Crystal  Space group  System  Theory  Result  expt.
Ga23Sn6IrO48  P1  (1 0 -2) facet  r2SCAN meta-GGA  surface energy 0.91 J/m2  -
RhMoTe4  C2/m  -  r2SCAN+D4  magnetic moment 0.00 μB/atom  -
Mn6Fe4Ge5Si  Amm2  -  r2SCAN meta-GGA  density 7.30 g/cm³; energy above competing phases 21 meV/atom; cohesive energy 4.06 eV/atom; states at Fermi level 0.47 per eV per atom  -
Zr2BeGe3Se  P4/nmm  -  r2SCAN meta-GGA  volume 17.3 Å³/atom  -
Ba3SrC6  Cm  (0 1 0) facet  r2SCAN+rVV10  surface energy 0.93 J/m2  -
Hf2ZrB6  P6/mmm  -  r2SCAN meta-GGA  formation energy -1.07 eV/atom  -
CsAgTe  Cmcm  -  HSEsol  volume 41.3 Å³/atom  -
B2 HfCo  -  -  r2SCAN meta-GGA  bulk modulus 151 GPa  -
Ti2VSnC2Sb  P3m1  -  r2SCAN meta-GGA  density 6.08 g/cm³; cohesive energy 5.56 eV/atom; states at Fermi level 0.463 per eV per atom  -
As2Se3  P-1  -  r2SCAN+D4  magnetic moment 0.00 μB/atom  -
CsHfZrTi4GaSi9Te2  Pm  -  r2SCAN+rVV10  magnetic moment 0.00 μB/atom  -
Mg4Ta5C8  Immm  -  r2SCAN meta-GGA  volume 12.0 Å³/atom  -
ZnGaAlTeSe3  P1  -  r2SCAN+rVV10  shear modulus 26 GPa; Young's modulus 65 GPa  -
Sr4Nb5O15  C2/m  -  r2SCAN meta-GGA  shear modulus 103 GPa; Young's modulus 262 GPa  -
Ni6Cd2TlSn2  P-3m1  -  r2SCAN meta-GGA  shear modulus 33 GPa; Young's modulus 87 GPa  -
Bi31CmO16Se32  P4mm  -  r2SCAN+rVV10  formation energy -0.79 eV/atom  -
B2 ScRu  Pm-3m  (1 1 1) facet  r2SCAN meta-GGA  work function 3.81 eV  -
Ga2(SeO4)3  R-3  -  r2SCAN+rVV10  density 4.16 g/cm³; energy above competing phases -30 meV/atom; cohesive energy 3.93 eV/atom  density = 4.13 g/cm³ (rhombohedral, powder, X-ray density)
Ni2Th7O12  P-3m1  -  r2SCANh  magnetic moment 0.00 μB/atom  -
Li3TaTe4  I-42m  -  r2SCAN+rVV10  calculated band gap 1.78 eV  -
MnFeSi  P3m1  -  r2SCAN meta-GGA  volume 10.6 Å³/atom  -
Y23AgAl8O48  P1  -  r2SCAN meta-GGA  density 5.00 g/cm³; energy above competing phases 30 meV/atom; cohesive energy 6.89 eV/atom  -
Ni4Sn3Sb9  Cm  neutral nickel vacancy (VNi), Ni-rich limit  r2SCAN meta-GGA  formation energy 1.71 eV  -
Mg2(O2)Cl2  P-3m1  -  r2SCAN+rVV10  formation energy -1.97 eV/atom  -
CoCrO3  R-3  -  r2SCAN+U  largest atomic moment 2.36 μB; magnetisation 0.00 T; lead of parallel spins over the best other order -49 meV per magnetic atom  -
K2ReO3  Immm  -  r2SCAN+rVV10  volume 17.4 Å³/atom  -
Ti5C4O2  P-3m1  -  r2SCAN meta-GGA  volume 10.6 Å³/atom  -
Ni(BF4)F  P4/n  -  r2SCAN+U+rVV10  shear modulus 37 GPa; Young's modulus 92 GPa  -
La3SnC  Pm-3m  -  r2SCAN meta-GGA  density 6.38 g/cm³; energy above competing phases -25 meV/atom; cohesive energy 5.15 eV/atom; states at Fermi level 0.48 per eV per atom  -
chalcopyrite AgAlTe2  -  -  HSE06+D3  calculated least direct gap 2.31 eV; calculated band gap with spin-orbit coupling 2.11 eV; density 5.54 g/cm³; energy above competing phases -28 meV/atom  band gap = 2.27 eV, band gap = 2.27 eV (300 K, room-temperature measurement quoted from Tell et al.)
Hf2Ti3Sn4N3  R3m  -  r2SCAN meta-GGA  shear modulus 66 GPa; Young's modulus 170 GPa  -
Ta3HgC2S2  R-3m  -  r2SCAN meta-GGA  volume 16.2 Å³/atom  -